Q: What does r²SCAN+rVV10 give for layered double perovskite CdBi₂Cs₄Cl₁₂ (remark: without LO-TO splitting)?
A: The highest Γ-point phonon frequency is 297 cm^-1.
Experimentally, CdBi2Cs4Cl12 (R-3m) has a highest zone-centre phonon of 291 cm⁻¹ (powder, Raman).

Task: estimate the r²SCAN result for RbNF₆ (R3̄) (remark: without LO-TO splitting).
Answer: highest Γ-point phonon frequency 690 cm^-1

Task: estimate the r²SCAN+rVV10 result for Sr5Bi3F (I4/mcm) (remark: without LO-TO splitting).
Answer: highest Γ-point phonon frequency 267 cm^-1

Q: What does r²SCAN+U give for CrSrNaF₆ (P2₁/c) (remark: without LO-TO splitting)?
A: The highest Γ-point phonon frequency is 624 cm^-1.

Task: estimate the r²SCAN result for Ga₂ZnS₄ (P4̄2m) (remark: without LO-TO splitting).
Answer: highest Γ-point phonon frequency 354 cm^-1

Q: What does r²SCAN+rVV10 give for tetragonal InTlTe₂ (remark: without LO-TO splitting)?
A: The highest Γ-point phonon frequency is 189 cm^-1.

Task: estimate the r²SCAN result for alpha-GaCuO₂ (remark: without LO-TO splitting).
Answer: highest Γ-point phonon frequency 726 cm^-1
Measurements on it find a highest zone-centre phonon of 729 cm⁻¹ (rhombohedral delafossite, Raman spectroscopy).

Q: What does r²SCAN+U give for FeGeSbO₆ (P3̄1c) (remark: without LO-TO splitting)?
A: The highest Γ-point phonon frequency is 726 cm^-1.

Task: estimate the r²SCAN result for zinc-blende BP (F4̄3m) (remark: without LO-TO splitting).
Answer: highest Γ-point phonon frequency 819 cm^-1
In the lab, it shows a highest zone-centre phonon of 794 cm⁻¹ (zinc blende, 300 K, Raman scattering).

Q: What does r²SCAN+rVV10 give for C₂H₆ClCuSe (P2₁/c) (remark: without LO-TO splitting)?
A: The highest Γ-point phonon frequency is 3173 cm^-1.

Q: What does r²SCAN give for CuBe2GaS4 (I-42m) (remark: without LO-TO splitting)?
A: The highest Γ-point phonon frequency is 557 cm^-1.

Q: What does r²SCAN give for Ni₂LaGe₂ (I4/mmm) (remark: without LO-TO splitting)?
A: The highest Γ-point phonon frequency is 236 cm^-1.

Q: What does r²SCAN give for Rb₂S₂O₃·H₂O (C2/m) (remark: has imaginary modes; without LO-TO splitting)?
A: The highest Γ-point phonon frequency is 3774 cm^-1.

Q: What does r²SCAN give for SmKP₂S₆ (P2₁) (remark: without LO-TO splitting)?
A: The highest Γ-point phonon frequency is 662 cm^-1.

Q: What does r²SCAN give for zeta′-SnAu₅ (remark: without LO-TO splitting)?
A: The highest Γ-point phonon frequency is 133 cm^-1.

Task: estimate the r²SCAN+rVV10 result for BaSnS2 (Pm) (remark: without LO-TO splitting).
Answer: highest Γ-point phonon frequency 302 cm^-1